antifluorite dirhodium phosphide was studied in PBEsol, where its enthalpy of formation equals -0.82 eV/atom.

Within r2SCAN+rVV10, triclinic YReNSeF$_2$ in #2 is found to have a volumetric mass density of 6.55 g/cm^3, a decomposition energy ΔE$_d$ (compound minus competing phases) of 98 meV atom⁻¹ and a cohesion energy of 5.91 eV/atom.

Within r2SCAN, rhombohedral ordered Sr$_{0.4}$Ca$_{0.6}$O in #166 is found to have a volumetric mass density of 4.13 g/cm^3, a decomposition energy ΔE$_d$ (compound minus competing phases) of 27 meV atom⁻¹ and a cohesion energy of 5.50 eV/atom.

Within r2SCAN, SrSn2Se5 in P-1 is found to have a calculated band-gap energy of 1.02 eV.

Within r2SCAN+rVV10, Mg2CrBi in P-1 is found to have an enthalpy of formation of -0.06 eV/atom.

Within r2SCAN, MgRuO4 in I41md is found to have a calculated band-gap energy of 0.00 eV.

Within r2SCAN+rVV10, monoclinic SiP$_2$N$_4$S in #9 is found to have a calculated smallest direct gap of 3.07 eV.

Within r2SCAN+rVV10, rhombohedral SnW$_2$Se$_6$ (tin tungsten selenide) in #166 is found to have an enthalpy of formation of -0.41 eV/atom.

hexagonal BaLaO$_2$ (barium lanthanum oxide) in #187 was studied in r2SCAN, where its calculated band-gap energy equals 0.00 eV.

triclinic Cu$_2$MnTiO$_6$ (copper manganese titanium oxide) in #1 was studied in r2SCAN+U, where its volume equals 10.1 Å³/atom.

monoclinic Li$_3$MnAl$_3$O$_7$ (lithium manganese aluminum oxide) in #4 was studied in r2SCAN+U, where its volume equals 10.5 Å³/atom.

tetragonal Mn$_2$FeGa$_7$N$_{10}$ (manganese iron gallium nitride) in #115 was studied in r2SCAN, where its volumetric mass density equals 5.84 g/cm^3, its decomposition energy ΔE$_d$ (compound minus competing phases) equals 49 meV atom⁻¹, its cohesion energy equals 4.49 eV/atom and its electronic DOS g(E$_F$) equals 0.10 per eV per atom.

orthorhombic CuAu$_2$O$_4$ (copper gold oxide) in #70 was studied in r2SCAN, where its volumetric mass density equals 9.41 g/cm^3, its decomposition energy ΔE$_d$ (compound minus competing phases) equals 79 meV atom⁻¹ and its cohesion energy equals 3.41 eV/atom.

Within r2SCAN, monoclinic V$_3$BC$_2$ in #5 is found to have a decomposition energy ΔE$_d$ (compound minus competing phases) of 30 meV atom⁻¹.

As measured, Cu2O (Pn-3m) has a shear modulus of 10.3 GPa (single crystal, ultrasonic) and a Young's modulus of 30.12 GPa (cuprite). cuprite (cuprous oxide) was studied in r2SCAN, where its shear elastic modulus equals 7.6 GPa and its Young modulus equals 22.3 GPa.

Within r2SCAN+rVV10, trigonal Th$_2$PON in #156 is found to have a magnetic moment per atom of 0.00 μ_B/atom.

Within r2SCAN+rVV10, a (001)-oriented orthorhombic ordered CdSb$_{0.5}$As$_{0.5}$ surface in #29 is found to have a γ$_{surf}$ of 0.55 J/m^2.

tetragonal intermetallic Co$_4$Ga$_3$ in #139 was studied in r2SCAN, where its enthalpy of formation equals -0.13 eV/atom.

Within HSE06+D3, cubic Cu$_2$ZnMn$_3$O$_8$ (copper zinc manganese oxide) in #212 is found to have a magnetic moment per atom of 0.64 μ_B/atom.

Within r2SCAN+rVV10, trigonal CoBTe$_3$ in #147 is found to have a volumetric mass density of 6.53 g/cm^3, a decomposition energy ΔE$_d$ (compound minus competing phases) of 202 meV atom⁻¹, a cohesion energy of 3.68 eV/atom and an electronic DOS g(E$_F$) of 0.26 per eV per atom.

cubic Mn$_4$CoNi$_3$As$_4$ (manganese cobalt nickel arsenide) in #215 was studied in r2SCAN, where its volume equals 14.6 Å³/atom.

The (110) surface of half-Heusler TiNiGe in F-43m (no spin) was studied in r2SCAN, where its γ$_{surf}$ equals 2.40 J/m^2.

monoclinic NiIn$_3$O$_6$ (nickel indium oxide) in #14 was studied in r2SCAN+U, where its max. atomic moment equals 0.99 μ_B, its saturation magnetisation μ_0M_s equals 0.00 T and its E(lowest non-FM order) − E(FM) equals -1 meV per magnetic atom.

rhombohedral intermetallic Ni$_3$AlSn in #166 was studied in r2SCAN, where its magnetic moment per atom equals 0.00 μ_B/atom.